Simulation summary

La<sub>4</sub>O<sub>5</sub>Te (P-3m1) by HSE06, of the electrons alone, at long wavelengths -> double refraction 0.037, refractive index 2.244
Al<sub>3</sub>Ga<sub>6</sub>Co<sub>2</sub>Ba (P6/mmm) by DFT-PBEsol -> lowest principal resistivity ρ<sub>min</sub> at room temperature (phonon scattering only) 11.97 micro-ohm cm, maximum-to-minimum directional resistivity ratio 2.12, Ziman resistivity ρ<sub>e</sub>-ph at T = 77 K 3.00 micro-ohm cm, temperature coefficient of the phonon-limited resistivity at room temperature 0.36 % per K, Drude scattering time τ at room temperature 25.5 fs, DFT-PBEsol intraband plasma frequency 3.22 eV
AuNa<sub>2</sub> (Pnma) by DFT-r2SCAN -> E<sub>form</sub> -0.24 eV per atom
hexagonal lanthanum oxysulfide (P-3m1) by DFT-r2SCAN -> E<sub>form</sub> -3.47 eV per atom [lab value: formation enthalpy = -1724 kJ/mol (powder, average of compiled experimental values)]